Simulation summary

crystal & space group & system & theory & remark & result & measured \\
\hline
PtNi$_{3}$Si$_{4}$ (platinum nickel silicide) & Amm2 & neutral silicon vacancy (6-fold site), calculated in a cell of 32 atoms & DFT-PBEsol & - & density of states within about 0.4 eV of the Fermi level 0.216 states/eV per atom & - \\
HfTi & Cm & neutral Hf vacancy (site 3 of 3), 36-atom cell & DFT (r2SCAN) & doubtful: the average over energy may be far from the value at the Fermi level itself, and can even change the other way & density of states within about 0.4 eV of the Fermi level 1.028 states/eV per atom & - \\
SnGe3 & P3m1 & Ga substituting for Ge (next to 4 Ge), 1 in 27 & DFT (LDA) & - & density of states within about 0.4 eV of the Fermi level 0.114 states/eV per atom & - \\
SeTeZr & - & substitutional yttrium impurity at the zirconium site in a sheet, Y doping level: 14.3% & DFT-PBEsol & - & density of states within about 0.4 eV of the Fermi level 0.196 states/eV per atom & - \\
TaTi$_{2}$SnSe$_{8}$ (tantalum titanium tin selenide) & P2/m & neutral lithium in an interstitial position, calculated in a cell of 24 atoms & optB88-vdW & - & density of states within about 0.4 eV of the Fermi level 0.382 states/eV per atom & - \\
Co & Fm-3m & - & DFT-PBEsol & - & density of states within about 0.4 eV of the Fermi level 1.069 states/eV per atom; spin polarisation near the Fermi level -68.12 %; largest spin moment on one atom 1.688 μB & Co (cubic close-packed (fcc), nanocrystalline, Fm-3m): ordered moment = 1.8 μB (film, 21.6 nm, for Co, 300 K, SQUID magnetometry) \\
Pt-Co-Cu compound PtCoCu$_{6}$ & P4/mmm & - & DFT-PBE & doubtful & density of states within about 0.4 eV of the Fermi level 0.733 states/eV per atom; spin polarisation near the Fermi level -52.89 % & - \\
Ta2Mo2CN3 & P3m1 & Bi substituting for Mo (site 1 of 2), 25% Bi & WC & - & density of states within about 0.4 eV of the Fermi level 0.369 states/eV per atom & - \\
L12 Fe$_{3}$Pt & Pm$\bar{3}$m & substitutional lead impurity at the platinum site, Pb doping level: 25% & optB86b-vdW & - & density of states within about 0.4 eV of the Fermi level 1.163 states/eV per atom; spin polarisation near the Fermi level -32.98 %; net spin moment of the cell 30.46 μB; largest spin moment on one atom 2.463 μB & - \\
BHfNTi & R3m & neutral titanium vacancy, calculated in a cell of 28 atoms & DFT-PBEsol & - & density of states within about 0.4 eV of the Fermi level 0.302 states/eV per atom & - \\
Ti-Co-Al compound Ti$_{2}$Co$_{3}$Al$_{3}$ & P$\bar{4}$m2 & - & DFT-PBE & - & density of states within about 0.4 eV of the Fermi level 0.985 states/eV per atom & - \\
dhcp aluminum & - & neutral interstitial aluminum, calculated in a cell of 36 atoms & DFT (r2SCAN) & - & density of states within about 0.4 eV of the Fermi level 0.357 states/eV per atom & - \\
CGeSi$_{2}$ & R3m & - & DFT (r2SCAN) & - & density of states within about 0.4 eV of the Fermi level 0.081 states/eV per atom; highest zone-centre vibration of the computed cell 743.1 cm⁻¹ & - \\
Mo$_{4}$Se$_{3}$Te$_{5}$ & Pm & substitutional tantalum impurity at the molybdenum site (site 3 of 4), on 1 of 8 sublattice sites & DFT-PBE & - & density of states within about 0.4 eV of the Fermi level 0.398 states/eV per atom & - \\
Co$_{3}$NiSi$_{8}$ (cobalt nickel silicide) & I4/mmm & neutral interstitial cobalt, calculated in a cell of 24 atoms & revPBE & - & density of states within about 0.4 eV of the Fermi level 0.244 states/eV per atom & - \\
Al$_{4}$Hf$_{3}$C$_{6}$ (aluminum hafnium carbide) & R$\bar{3}$m & neutral hafnium vacancy (site 1 of 2), calculated in a cell of 52 atoms & DFT (r2SCAN) & - & density of states within about 0.4 eV of the Fermi level 0.225 states/eV per atom & - \\